First-principles data

We ran LDA on BInN2 (space group P-6m2) and found that its mean atomic volume is 14.1 A^3/atom.
We ran PBEsol on Bi4AsO4I (space group C2/m) (+0.75% uniaxial strain along [100]) and found that its mean atomic volume is 19.7 A^3/atom.
When ordered Hf0.5Zr0.5N (space group Pmmn) is calculated with PBE, the mean atomic volume is 11.9 A^3/atom.
We ran PBEsol on InTaO4 (space group P-4m2) (at 2 GPa) and found that its mean atomic volume is 11.0 A^3/atom. When InTaO4 (P2/c) at ambient pressure is measured, the volume is 11.98 Å³/atom (diffraction).
We ran PBEsol on MnNi (space group P4/mmm) (under uniaxial strain of -1.5% in the [001] direction) and found that its mean atomic volume is 10.9 A^3/atom. As measured, unstrained MnNi (P4/mmm) has a volume of 11.89 Å³/atom (diffraction).
We ran PBE on rock salt indium mononitride (space group Fm-3m) and found that its mean atomic volume is 13.0 A^3/atom. In experiments on InN (P63mc), the volume is 15.39 Å³/atom (diffraction).
When In2Al3N5 (space group R-3m) (-1.2% biaxial strain in the (0001) plane) is calculated with PET-OMAD-S (machine-learned potential), the mean atomic volume is 9.8 A^3/atom.
When N6Nb2Ti3V (space group Amm2) ((001) plane strained biaxially by -1.5%) is calculated with r²SCAN, the mean atomic volume is 9.5 A^3/atom.
We ran PBE on TiO2 (space group P3121) (+1% uniaxial strain along [0001]) and found that its mean atomic volume is 20.1 A^3/atom. When unstrained TiO2 (P42/mnm) is measured, the volume is 10.39 Å³/atom (300 K, diffraction).
We ran PBE on NbO6Zr2 (space group I4/mmm) ((110) plane strained biaxially by +1.2%) and found that its mean atomic volume is 11.2 A^3/atom.
When 2H-copper(I) gallium oxide is calculated with PBE, the mean atomic volume is 11.4 A^3/atom. When CuGaO2 (R-3m) is measured, the volume is 11.32 Å³/atom (diffraction).
We ran PBEsol on lithium nickel dioxide (LiNiO2) (space group P4/mmm) and found that its mean atomic volume is 7.7 A^3/atom.
We ran PET-OMat-S (machine-learned potential) on AlBi2O6Sc (space group R3) and found that its mean atomic volume is 12.7 A^3/atom.
We ran PET-MAD-S 1.6+D3(BJ) (machine-learned potential) on beta-GaS (space group P63/mmc) (+3% biaxial strain in the (0001) plane) and found that its mean atomic volume is 22.3 A^3/atom. When unstrained GaS (P63/mmc) is measured, the volume is 21.57 Å³/atom (diffraction).
When AlMo2 (space group I4/mmm) is calculated with PET-OMat-S (machine-learned potential), the mean atomic volume is 15.6 A^3/atom.
When Y3AlO6 (space group R3) is calculated with PBEsol, the mean atomic volume is 12.5 A^3/atom.
We ran r²SCAN on Ni8Ge3Si5 (space group Pm) (-2.25% biaxial strain in the (001) plane) and found that its mean atomic volume is 12.1 A^3/atom.
When magnesium germanium diarsenide (MgGeAs2) (space group R-3m) is calculated with PET-OMat-S (machine-learned potential), the mean atomic volume is 20.5 A^3/atom.
We ran LDA+U on Ba2O6SnTi (space group Amm2) and found that its mean atomic volume is 13.1 A^3/atom.
We ran PBEsol on chalcopyrite CuInSe2 (space group I-42d) (-0.75% biaxial strain in the (001) plane) and found that its mean atomic volume is 23.9 A^3/atom. In the lab, unstrained CuInSe2 (I-42d) shows a volume of 24.24 Å³/atom (diffraction).
When MnFePt6 (space group P4/mmm) (+0.5% uniaxial strain along [110]) is calculated with PET-OMat-S (machine-learned potential), the mean atomic volume is 15.0 A^3/atom.
When B4Ho2Ni13Pr2 (space group Cmmm) is calculated with PBE, the mean atomic volume is 13.7 A^3/atom.
When hcp metallic silver is calculated with r²SCAN, the mean atomic volume is 17.3 A^3/atom. As measured, it has a volume of 17.81 Å³/atom (diffraction).
We ran rigid-ion Morse (force field) on Ge2O6Sn (space group C2/c) ((001) plane strained biaxially by +1%) and found that its mean atomic volume is 13.9 A^3/atom.
When NiIrCl6 (space group C2) is calculated with LDA, the mean atomic volume is 19.9 A^3/atom.
When CN4Ti4V (space group Immm) ((001) plane strained biaxially by -0.8%) is calculated with MACE-MPA-0 (machine-learned potential), the mean atomic volume is 9.3 A^3/atom.
We ran PBEsol on B3CCr3V (space group Amm2) ((001) plane strained biaxially by -1.6%) and found that its mean atomic volume is 8.0 A^3/atom.
When Hf3TiO8 (space group I-42m) is calculated with LAK, the mean atomic volume is 11.1 A^3/atom.
We ran PBEsol on monoclinic RbTaO3 (space group C2/m) (+2.4% uniaxial strain along [010]) and found that its mean atomic volume is 16.7 A^3/atom. As measured, unstrained RbTaO3 (C2/m) has a volume of 16.53 Å³/atom (diffraction).
We ran PW91 on ordered Zn0.25Cd0.75O (space group P-43m) (under uniaxial strain of +2.25% in the [001] direction) and found that its mean atomic volume is 15.6 A^3/atom.
We ran PET-OMat-S (machine-learned potential) on gamma-MoNi3 and found that its mean atomic volume is 11.8 A^3/atom. Experiment gives it a volume of 11.90 Å³/atom (diffraction).
When YAl5N6 (space group P-3m1) (at 8 GPa) is calculated with PET-MAD-S 1.6 (machine-learned potential), the mean atomic volume is 9.0 A^3/atom.